{"compound": "Ga4Te2SeS", "system": "sheet", "method": "PBE+D3(BJ)", "remark": "doubtful: it includes the strain energy of another functional's geometry", "formation enthalpy [eV atom⁻¹]": -0.4}
{"compound": "Ti₄CS", "space_group": "No. 119", "method": "RPBE", "remark": "doubtful: it includes the strain energy of another functional's geometry", "formation enthalpy [eV atom⁻¹]": -0.6}
{"compound": "NbMoSe4", "space_group": "Pmmn", "method": "MACE-MPA-0 (machine-learned potential)", "remark": "doubtful: it includes the strain energy of another functional's geometry", "formation enthalpy [eV atom⁻¹]": -0.7}
{"compound": "Hf3ZrSeS7", "system": "sheet", "method": "PET-OMat-S+D3(BJ) (machine-learned potential)", "formation enthalpy [eV atom⁻¹]": -1.6}
{"compound": "lutetium aluminum gallium oxide Lu₄AlGa₃O₁₂", "space_group": "No. 146", "method": "MACE-MPA-0 (machine-learned potential)", "formation enthalpy [eV atom⁻¹]": -3.0}
{"compound": "Sc₃Pb intermetallic", "space_group": "No. 139", "method": "PET-MAD-S 1.6 (machine-learned potential)", "formation enthalpy [eV atom⁻¹]": -0.4}
{"compound": "ZnSiAsBi", "space_group": "R3m", "method": "WC", "remark": "doubtful: it includes the strain energy of another functional's geometry", "formation enthalpy [eV atom⁻¹]": 0.1}
{"compound": "alpha-GeSe", "space_group": "Pnma", "method": "PBE", "remark": "doubtful: it includes the strain energy of another functional's geometry", "formation enthalpy [eV atom⁻¹]": -0.2, "measured": "formation enthalpy -50.3 kJ/mol (298.15 K, fluorine combustion calorimetry)"}
{"compound": "WMo intermetallic", "space_group": "No. 67", "method": "PBE", "remark": "doubtful: it includes the strain energy of another functional's geometry", "formation enthalpy [eV atom⁻¹]": 0.0}
{"compound": "zircon lutetium orthovanadate", "method": "r2SCAN", "formation enthalpy [eV atom⁻¹]": -3.3}
{"compound": "tin lead oxide Sn₂PbO₄", "space_group": "No. 135", "method": "MACE-MPA-0 (machine-learned potential)", "formation enthalpy [eV atom⁻¹]": -1.3}
{"compound": "hafnium indium nitride HfIn₂N₃", "space_group": "No. 71", "method": "PET-OMat-S (machine-learned potential)", "formation enthalpy [eV atom⁻¹]": -0.3}
{"compound": "Tl₃AsSe₂S", "space_group": "No. 8", "method": "PBE", "remark": "doubtful: it includes the strain energy of another functional's geometry", "formation enthalpy [eV atom⁻¹]": -0.3}
{"compound": "gallium aluminum phosphide GaAlP₂", "space_group": "No. 31", "method": "MACE-MPA-0+D3(BJ) (machine-learned potential)", "formation enthalpy [eV atom⁻¹]": -0.5}
{"compound": "L12 NbCo3", "space_group": "Pm-3m", "method": "SevenNet-l3i5 (machine-learned potential)", "formation enthalpy [eV atom⁻¹]": -0.2, "measured": "NbCo3 (phase not stated): formation enthalpy -14.1 kcal/mol, or -0.153 eV/atom (298 K)"}
{"compound": "magnesium cadmium zinc sulfide MgCdZn₃S₅", "space_group": "No. 160", "method": "LDA", "formation enthalpy [eV atom⁻¹]": -1.0}
{"compound": "Ta₅Nb₃C₂N₂", "space_group": "No. 6", "method": "LDA", "remark": "doubtful: it includes the strain energy of another functional's geometry", "formation enthalpy [eV atom⁻¹]": -0.9}
{"compound": "PtNiCu₂ intermetallic", "space_group": "No. 12", "method": "PET-OMat-S (machine-learned potential)", "formation enthalpy [eV atom⁻¹]": -0.1}
{"compound": "In2GaAl2P5", "space_group": "Cm", "method": "PBE", "formation enthalpy [eV atom⁻¹]": -0.4}
{"compound": "MgCdZn₂SeS₃", "space_group": "No. 8", "method": "LDA", "formation enthalpy [eV atom⁻¹]": -0.9}
{"compound": "TiS₂ (titanium disulfide)", "space_group": "No. 122", "method": "PBEsol", "formation enthalpy [eV atom⁻¹]": -1.0, "measured": "TiS2 (α, P-3m1): formation enthalpy -97.3 kcal/mol (298 K)"}
{"compound": "Ru2O3", "space_group": "C2/c", "method": "revPBE", "remark": "doubtful: it includes the strain energy of another functional's geometry", "formation enthalpy [eV atom⁻¹]": -0.6}
{"compound": "vacancy-ordered double perovskite Cs2TeCl6", "space_group": "Fm-3m", "method": "PET-OMAD-S+D3(BJ) (machine-learned potential)", "formation enthalpy [eV atom⁻¹]": -1.5}
{"compound": "double perovskite Ba₂ScTaO₆", "method": "LDA", "formation enthalpy [eV atom⁻¹]": -3.7}
{"compound": "Al₅P₃Sb₂", "space_group": "No. 5", "method": "WC", "remark": "doubtful: it includes the strain energy of another functional's geometry", "formation enthalpy [eV atom⁻¹]": -0.4}
{"compound": "Al₆AsP₂Sb₃", "space_group": "No. 8", "method": "PET-OMat-S (machine-learned potential)", "formation enthalpy [eV atom⁻¹]": -0.3}
{"compound": "ScAl3N4", "space_group": "Pm-3m", "method": "r2SCAN", "formation enthalpy [eV atom⁻¹]": -1.5}
{"compound": "θ-Al2O3", "space_group": "C2/m", "method": "LDA", "remark": "doubtful: it includes the strain energy of another functional's geometry", "formation enthalpy [eV atom⁻¹]": -3.4, "measured": "Al2O3 (phase not stated): formation enthalpy -1669.8 kJ/mol (298 K)"}
{"compound": "SnGe₂O₆", "space_group": "No. 15", "method": "vdW-DF-C09", "formation enthalpy [eV atom⁻¹]": -1.6}
{"compound": "sulvanite Cu3VS4", "space_group": "P-43m", "method": "PBE", "formation enthalpy [eV atom⁻¹]": -0.6}
{"compound": "zirconium titanium tin sulfide ZrTiSn₂S₈", "space_group": "No. 3", "method": "PBE+D3(BJ)", "formation enthalpy [eV atom⁻¹]": -1.0}
{"compound": "rock salt potassium iodide", "method": "LDA", "formation enthalpy [eV atom⁻¹]": -1.8, "measured": "formation enthalpy -327.9 kJ/mol, or -1.699 eV/atom (compiled standard enthalpy)"}